Simulation summary

Task: estimate the r²SCAN result for CeOCl (P4/nmm).
Answer: theoretical band gap 0.69 eV
Measurements on it find a band gap of 3.05 eV (optical).

Q: What does r²SCAN give for CsYCd2Te4 (P3m1)?
A: The density is 5.27 g/cm³, the energy above competing phases is 29 meV/atom and the cohesive energy is 3.11 eV/atom.

Q: What does HSE06 give for Tl2BaF8 (C2/m)?
A: The theoretical least direct gap is 4.21 eV.

Q: What does HSE06 give for YCu3S3 (R-3)?
A: The volume is 17.8 Å³/atom.

Task: estimate the HSE06 result for LiTlF4 (I41/a).
Answer: theoretical least direct gap 4.74 eV

Q: What does r²SCAN give for CeNb3O9 (Pmmm)?
A: The volume is 14.0 Å³/atom.

Q: What does r²SCAN give for Li4PtSn (P6/mmm)?
A: The formation energy is -0.51 eV/atom.

Q: What does PBEsol, harmonic give for DyRh4In3 (Im-3m)?
A: The lowest optical phonon at Γ (negative if imaginary) by PBEsol is 72 cm⁻¹, the highest phonon at Γ without the LO shift by PBEsol is 197 cm⁻¹, the lowest phonon among the waves that double the cell (negative if imaginary) by PBEsol is 64 cm⁻¹, the most imaginary phonon (negative, or 0 if there is none) by PBEsol is 0 cm⁻¹, the top of the phonon spectrum by PBEsol is 197 cm⁻¹ and the mean phonon frequency by PBEsol is 134 cm⁻¹.

Task: estimate the r²SCAN result for Y2Ni11Al6 (R-3m).
Answer: density 6.46 g/cm³, energy above competing phases 78 meV/atom, cohesive energy 4.76 eV/atom and states at Fermi level 0.56 per eV per atom

Q: What does r²SCAN give for LiNbO3-type MnTiO3?
A: The net magnetic moment is 0.00 μB/atom.

Task: estimate the HSE06 result for LaScSe3 (Pnma).
Answer: net magnetic moment 0.00 μB/atom

Task: estimate the r2SCAN+rVV10 result for Li2SnBr6 (R-3).
Answer: net magnetic moment 0.00 μB/atom

Q: What does PBE give for Rb2CaFeH6 (Fm-3m)?
A: The density is 3.39 g/cm³, the energy above competing phases is 183 meV/atom and the cohesive energy is 2.32 eV/atom.

Task: estimate the r²SCAN result for TiB (R-3m).
Answer: bulk modulus 177 GPa

Task: estimate the r²SCAN result for ZrCuAs (P63/mmc).
Answer: volume 16.5 Å³/atom

Q: What does r²SCAN give for cubic RbClO4?
A: The density is 2.78 g/cm³, the energy above competing phases is 53 meV/atom and the cohesive energy is 2.94 eV/atom.
Experiment gives RbClO4 (Pnma) a density of 3.01 g/cm³.

Q: What does r²SCAN give for Pd2Au2PbSb3 (Imm2)?
A: The density is 10.88 g/cm³, the energy above competing phases is 31 meV/atom, the cohesive energy is 3.42 eV/atom and the states at Fermi level is 0.42 per eV per atom.

Task: estimate the PBE result for CaHgO2 (R-3m).
Answer: formation energy -1.76 eV/atom

Q: What does r²SCAN give for NaSbS2 (C2)?
A: The net magnetic moment is 0.00 μB/atom.

Task: estimate the PBE result for TiCrGe (P-62m).
Answer: largest atomic moment 1.36 μB, magnetisation 0.32 T, size of the spin polarisation at Fermi level 74 % and lead of parallel spins over the best other order 37 meV per magnetic atom

Task: estimate the HSE06 result for BaTiS3 (R-3m).
Answer: theoretical band gap 0.31 eV
Experimentally, BaTiS3 (hexagonal, P63cm) has a band gap of 0.3 eV (approximate value).

Task: estimate the r²SCAN result for KErBr4 (P2/c).
Answer: volume 37.0 Å³/atom

Task: estimate the r2SCAN+rVV10 result for Ni5V2O9F3 (P1) (remark: the magnetic order is undecided).
Answer: largest atomic moment 1.69 μB, magnetisation 0.17 T and lead of parallel spins over the best other order -39 meV per magnetic atom

Task: estimate the r2SCAN+rVV10 result for Cs2PbCdTe4 (I-42m).
Answer: formation energy -0.75 eV/atom

Q: What does r²SCAN give for SrCa2Ti3N6 (C2/m)?
A: The density is 4.57 g/cm³, the energy above competing phases is 134 meV/atom and the cohesive energy is 5.56 eV/atom.

Task: estimate the PBE result for RbEuGdF6 (P-6).
Answer: largest atomic moment 6.70 μB, magnetisation 0.00 T and lead of parallel spins over the best other order -6 meV per magnetic atom

Task: estimate the PBE result for NaCuO2 (P4/mmm).
Answer: largest atomic moment 0.26 μB, magnetisation 0.18 T, size of the spin polarisation at Fermi level 71 % and lead of parallel spins over the best other order 7.7 meV per magnetic atom

Task: estimate the r²SCAN result for jacutingaite-type HgPd2Se3.
Answer: volume 21.2 Å³/atom

Task: estimate the r²SCAN result for Nd2CuO4 (Cmce).
Answer: bulk modulus 147 GPa

Task: estimate the r²SCAN result for PbBiO2F (Cm).
Answer: net magnetic moment 0.00 μB/atom

Q: What does r2SCAN+U give for K2NiF5 (Immm)?
A: The formation energy is -2.54 eV/atom.

Q: What does r²SCAN give for BaRhSi (P4/nmm)?
A: The largest atomic moment is 0.05 μB, the magnetisation is 0.05 T, the size of the spin polarisation at Fermi level is 49 % and the lead of parallel spins over the best other order is 19 meV per magnetic atom.